At the PBEsol level, Cu2PtCo (Pmmm, #47) shows an E_f of 0.1 eV per atom.

At the HSE06@PBE level, thallium(I) iodide (Pm-3m, #221) (constrained to the CsI lattice) shows a theoretical band gap of 2.8 eV. As measured, unstrained TlI (Cmcm) has a band gap of 2.79 eV.

At the PET-OMat-S (machine-learned potential) level, CdZn5S3Se3 (Cm) shows a minimum optical phonon frequency ω_min at the Γ point (imaginary modes negative) of 36.58 cm-1.

At the PET-OMat-S (machine-learned potential) level, cubic SrTiO3 (Pm-3m) (+4.5% biaxial strain in the (001) plane) (remark: without LO-TO splitting) shows a highest optical phonon frequency at Γ of 503 cm-1. Measurements on unstrained SrTiO3 (cubic perovskite, Pm-3m) find a highest zone-centre phonon of 546 cm⁻¹ (earlier experimental reports).

According to r2SCAN+D3(BJ), ordered MoSSe0.25Te0.75 (Pm, #6) has a reciprocal of the direction-averaged inverse hole effective mass of 1.178 mₑ.

At the PBEsol level, diindium pentatelluride (I4/m, #87) shows a V/N of 33 Å³ per atom. Experiment gives In2Te5 (C2/c) a volume of 35.19 Å³/atom (diffraction).

At the SevenNet-l3i5 (machine-learned potential) level, YGa2BN4 (Pm, #6) (remark: without LO-TO splitting) shows a highest optical phonon frequency at Γ of 1020 cm-1.

According to PBEsol, TaSi7C8 (P3m1) has an electronic density of states near the Fermi level (within about 0.4 eV) of 0.119 states/eV per atom.

At the PET-MAD-S 1.6 (machine-learned potential) level, ZnAu5Pt6 (P-6m2, #187) (-1.6% biaxial strain parallel to (10-10)) shows a strain energy of 6.404 meV per atom and a ⟨σ_∥⟩ (tension positive) of -4.052 GPa.

According to PBE+D3(BJ), VSSe (P3m1) has an electronic density of states near the Fermi level (within about 0.4 eV) of 0.504 states/eV per atom, a spin polarization near the Fermi level of -14.82 % and a maximum local spin moment of 0.774 μ_B.

At the PBEsol level, Na5Cl4Br (I4/mmm) (on the lattice of Ag5Cl4Br) shows a minimum optical phonon frequency ω_min at the Γ point (imaginary modes negative) of 42.05 cm-1.

According to PBE, BiAu2AsO8 (C2, #5) (uniaxial strain ε = +2% along [100]) has a longest As–neighbour distance in the first coordination sphere of 1.863 Å and an avg. transverse strain ε_T of -1.103 %.

According to r2SCAN+D3(BJ), K2Te (Fm-3m) (+4.5% shear strain between [001] and [110]) (remark: doubtful) has a reciprocal of the direction-averaged inverse hole effective mass of 2.421 mₑ.

According to SCAN, ordered Ga0.5Al0.5P0.75As0.25 (Amm2, #38) (applied [001]–[010] shear of +3.6%) (remark: doubtful: the result may have an error that comes from the set-up or the analysis) has a CBM effective mass of 0.31 mₑ.

At the PET-MAD-S 1.6+D3(BJ) (machine-learned potential) level, PbSc2TiO6 (R32) (at 9 GPa) shows a V/N of 12 Å³ per atom.

At the PBE level, nickeline (nickel arsenide) shows a V/N of 15 Å³ per atom. Experiment gives NiAs (P63/mmc) a volume of 14.07 Å³/atom (diffraction).

At the PBE level, Sn4NiLu (Cmmm, #65) shows an E_f of -0.3 eV per atom.

At the PBE+U level, V3SrBaO9 (Cc, #9) shows a unit-cell parameter a of 7.800 Å, a cell length b of 16.63 Å, a lattice parameter c of 7.135 Å and a lattice angle β of the conventional cell of 119.7 deg.

According to HSE06, TiTaHf2O8 (Pmm2, #25) has a maximum local spin moment of 0.668 μ_B.

At the PBE level, rock-salt hafnium monocarbide shows an electronic density of states near the Fermi level (within about 0.2 eV) of 0.141 states/eV per atom, a Voigt–Reuss–Hill shear modulus of 183.1 GPa, an E_Hill of 438.2 GPa, a C11 of 512.0 GPa, a C12 of 104.8 GPa and a C44 of 170.7 GPa. In the lab, it shows a shear modulus of 179 GPa (ceramic, 298 K, self-bonded sintered compact), a Young's modulus of 400 GPa (293 K), a C11 of 500 GPa, a C12 of 114 GPa (B1 NaCl, 298 K) and a C44 of 180 GPa (B1 NaCl, 298 K).

According to r²SCAN, FeCdLi2O3 (P4_2/mnm, #136) has a maximum local spin moment of 3.640 μ_B.

At the r²SCAN level, ordered KCd0.5Zn0.5Bi (P-6m2, #187) shows a V/N of 36 Å³ per atom.

According to LDA, ordered Cd0.5Hg0.5S0.5Se0.5 (Pmm2, #25) has a Voigt–Reuss–Hill shear modulus of 15.98 GPa, an E_Hill of 44.15 GPa, a polycrystalline Poisson's ratio ν (Hill average) of 0.382, an isotropic aggregate V_P of 3.516 km/s, a shear sound speed (polycrystalline) of 1.538 km/s and a θ_D from the mean sound velocity of 174.4 K.

At the PET-MAD-S 1.6 (machine-learned potential) level, beta-Ti3Au (Pm-3n) (+0.8% biaxial strain in the (001) plane) shows a minimum optical phonon frequency ω_min at the Γ point (imaginary modes negative) of 98.12 cm-1.